Computed values

Crystal  Symmetry  System  Theory  Remark  Result  experiment
CoCu  C2/m  (100) surface, 8.2 Å film  PBE  -  density of states within about 0.2 eV of the Fermi energy 1.024 states/eV per atom; electron spin polarization in an energy window around EF -66.39 %; largest on-site spin moment 1.722 Bohr magnetons  -
Co₄HfZrSiGe₃  Amm2  -  WC  -  formation energy from the elements -0.55 eV/atom  -
hcp hafnium metal  P6₃/mmc  neutral interstitial B atom, 36-atom cell, μi = μi(pure element)  r²SCAN  doubtful: it includes the strain energy of another functional's geometry  E_form -0.70 eV  -
Zr₂VCoH₆  Amm2  (010) facet, film thickness 3.6 Å  MACE-MPA-0 (machine-learned potential)  -  surface energy per unit area 1.38 J/m2  -
GeSb2Se4  R3m  As substituting for Se (next to 3 Ge), 1 in 16  PET-OMat-S (machine-learned potential)  doubtful: it includes the strain energy of another functional's geometry  substitutional energy 1.04 eV  -
WSTe  -  neutral S-on-Te antisite in a sheet, 36-atom cell  r²SCAN  doubtful  E_vac − E_CBM 3.25 eV  -
YB6  Pm-3m  neutral B interstitial, 28-atom cell, Y-rich  r²SCAN  doubtful  E_form 4.33 eV  -
NbTaTi₂Si₄  Pmmm  neutral Ta vacancy, 32-atom cell, μi = μi(pure element)  WC  doubtful: it includes the strain energy of another functional's geometry  E_form 2.00 eV  -
ordered Sn₀.₅Ge₀.₅  Pmna  (100) facet, 8.6 Å thick hydrogen-passivated film  r²SCAN  -  valence band maximum below the vacuum level 4.60 eV  -
ZnCd₃Cl₆Br₂  P3m1  -  PBE+D3(BJ)  -  C33 20.54 GPa; C44 5.18 GPa; maximum zone-centre phonon frequency ω_max of the modelled cell 238.1 cm^-1  -
Ti2TaW3  P3m1  (11-20) surface, 6.7 Å film  r²SCAN  -  density of states within about 0.2 eV of the Fermi energy 1.237 states/eV per atom  -
ordered Mg₀.₅Zn₀.₅O  P3m1  neutral Mg-on-Zn antisite (site 1 of 2), 32-atom cell, μi = μi(pure element)  PET-MAD-S 1.6 (machine-learned potential)  -  E_form -2.42 eV  -
CuAl  -  (110) thin film, around 10 Å in thickness  r²SCAN  -  density of states within about 0.2 eV of the Fermi energy 0.304 states/eV per atom  -
boron monoarsenide  P6₃/mmc  2D sheet, 1L  rVV10  -  calculated minimum direct band gap 0.770 eV  bulk BAs (F-43m): smallest direct gap = 4.12 eV (298 K, ellipsometry)
SnO  Pmn21  sheet, 2 layers  LDA  -  E_vac − E_CBM 3.38 eV  SnO (P4/nmm): electron affinity = 3.8 eV (printed film about 4 nm thick, UPS)
InAl₂P₃  -  (010) thin film, ~12 Å slab cut parallel to {110} of the cubic parent structure, with N occupying the outermost P sites  PBE+D3(BJ)  -  valence band maximum below the vacuum level 4.81 eV  -
CsScMoWO₈  P3m1  -  PBE  -  mass density 3.843 g/cc; mean nearest-neighbour distance 1.937 Å; a-axis lattice constant 5.893 Å; c 8.414 Å; mean separation ⟨d⟩ between molybdenum and its 4 closest neighbors 1.776 Å; mean separation ⟨d⟩ between tungsten and its 4 closest neighbors 1.788 Å  -
Al₄PAs₂Sb  Pmm2  neutral P vacancy, 32-atom cell, μi = μi(pure element)  PET-OMat-S+D3(BJ) (machine-learned potential)  -  E_form 3.82 eV  -
LiRh2As  Fm-3m  (110) surface, 10.3 Å film  PBEsol  -  electron work function 4.16 eV  -
SnGeS₂Se₂  Pm  -  rev-vdW-DF2  doubtful: the gap is so narrow that the bands may be inverted  directionally averaged hole effective mass (harmonic mean) 0.543 m₀  -
Cr3Te2Se  P-6m2  (11-20) surface, 3.8 Å film  PBEsol  -  mean nearest-neighbour distance 2.590 Å; height difference between the highest and lowest nuclei in the film 2.557 Å; shortest nearest-neighbor distance 2.478 Å  -
ordered W₀.₅Mo₀.₅Se₂  C2/m  2D sheet, 2-layer stack  LDA  -  cleavage energy Ecl 0.30 J/m2  -
Hf₂SnSiO₈  I4̄m2  -  SevenNet-0+D3(BJ) (machine-learned potential)  -  average volume per atom 12.0 Å³/atom  -
CoRuSi₄  P4/mmm  -  LDA  doubtful: the cell and its end members may not have kept one structure  energy of mixing ΔE_mix (reference states: CoSi₂ and RuSi₂, both in space group Fm3̄m) -14.37 meV/atom  -
NiO₈ICl  R3  -  rVV10  -  formation energy from the elements -0.16 eV/atom  -
indium(II) telluride  Fm3̄m  -  PBE  -  density of states within about 0.2 eV of the Fermi energy 0.496 states/eV per atom  -
half-Heusler ZrCoSb  -  -  r²SCAN  -  a-axis lattice constant 6.065 Å  a = 6.068 Å (half-Heusler)
ordered Cs₀.₅Rb₀.₅I  R3̄m  neutral Rb vacancy, 28 atoms/cell  PBE  -  calculated largest eigenvalue gap in the neighborhood of the Fermi level 3.906 eV; calculated HOMO-LUMO gap 0.000 eV  -
Li2GeO3  Cmc21  (110) surface, 4.8 Å film  PBE  doubtful: it includes the strain energy of another functional's geometry  surface energy per unit area 0.83 J/m2  -
Be₃ZnS₂Se₂  R3m  (112̄0) facet, film thickness 5.4 Å  PBEsol  -  valence band maximum below the vacuum level 6.07 eV  -
MoRu₃  P6₃/mmc  (0001) facet, film thickness 8.6 Å  PET-MAD-S 1.6 (machine-learned potential)  -  surface energy per unit area 2.55 J/m2  -
Ba₂SrPbSn₄O₁₂  I4/mmm  -  PBE0@PBE  -  calculated E_gap 3.55 eV  -